With r²SCANh, we obtain for rhombohedral indium oxide a computed bandgap of 2.68 eV. When In2O3 (R-3c) is measured, the band gap is 3.0 eV (corundum type, approximate).
With DFT-HSE06, we obtain for scheelite-type CaMoO4 in I41/a a computed bandgap of 4.88 eV. In the lab, it shows a band gap of 3.87 eV (powder, optical band gap).
With TASK, we obtain for zinc oxide in F-43m, No. 216 a computed bandgap of 1.94 eV. In the lab, it shows a band gap of 3.27 eV (zinc blende).
With DFT-HSE06, we obtain for Cr4 Ga1 S8 in F-43m, No. 216 a computed bandgap of 0.00 eV.
With r²SCAN+rVV10, we obtain for Au2 Ba1 S4 Si1 in I222, No. 23 a computed bandgap of 1.13 eV.
Calculations on AuAsS in Pca21 with r²SCAN+rVV10 yield a computed bandgap of 0.52 eV.
With HSE06+D3, we obtain for P2 Te3 in P21/c, No. 14 a computed bandgap of 1.13 eV.
Calculations on aluminum monoselenide in R3m, No. 160 with DFT-HSE06 yield a computed bandgap of 2.41 eV.
With DFT-HSE06, we obtain for Ni2MnIrO8 in Cmmm a computed bandgap of 0.00 eV.
Calculations on Al2 P4 Sn1 Zn1 in I-42m, No. 121 with an optimally tuned hybrid with spin-orbit coupling yield a computed bandgap of 2.12 eV.
With DFT-HSE06, we obtain for NiO in Fm-3m a computed bandgap of 4.51 eV. In experiments on it, the band gap is 3.7 eV (rock salt).
With DFT-HSE06, we obtain for Al2 Ga1 P3 in Cc, No. 9 a computed bandgap of 2.28 eV.
With DFT-HSE06, we obtain for ordered Mg0.25Zn0.75Te in I-42m, No. 121 a computed bandgap of 2.46 eV. In the lab, Mg0.25Zn0.75Te (alloy, F-43m) shows a band gap of 2.4 eV (UV-vis-NIR transmittance).
Calculations on Ge1 N4 Sr4 in P21/c, No. 14 with DFT-r2SCAN yield a computed bandgap of 1.23 eV.
Calculations on SnN2 in Pa-3 with DFT-HSE06 yield a computed bandgap of 2.40 eV.
With DFT-HSE06, we obtain for Ca5 Ga2 Sb6 in Pbam, No. 55 a computed bandgap of 0.37 eV. Measurements on Ca5 Ga2 Sb6 (Pbam) find a band gap of 0.43 eV (orthorhombic).
With DFT-r2SCAN, we obtain for Fe3 Si2 Zr1 in C2/m, No. 12 a computed bandgap of 0.00 eV.
With DFT-HSE06, we obtain for Ag5 Ba2 S6 Y1 in C2/m, No. 12 a computed bandgap of 2.24 eV.
With r²SCAN+rVV10, we obtain for silver tetrafluoroborate in Pnma, No. 62 a computed bandgap of 3.64 eV.
With DFT-r2SCAN, we obtain for elpasolite-type K2NaGaF6 in Fm-3m, No. 225 a computed bandgap of 7.32 eV.
With DFT-HSE06, we obtain for Cd1 Cu2 S2 Si1 Te2 in Fmm2, No. 42 a computed bandgap of 1.19 eV.
Calculations on Bi4 Te1 Y5 in I4/m, No. 87 with r²SCAN+rVV10 yield a computed bandgap of 0.00 eV.
With DFT-PBEsol, we obtain for MgVB4 in P6/mmm a computed bandgap of 0.00 eV.
With DFT-HSE06, we obtain for ordered ZnTe0.5S0.5 in Cm, No. 8 a computed bandgap of 2.10 eV. Experiment gives ZnTe0.5S0.5 (alloy) a band gap of 2.36 eV.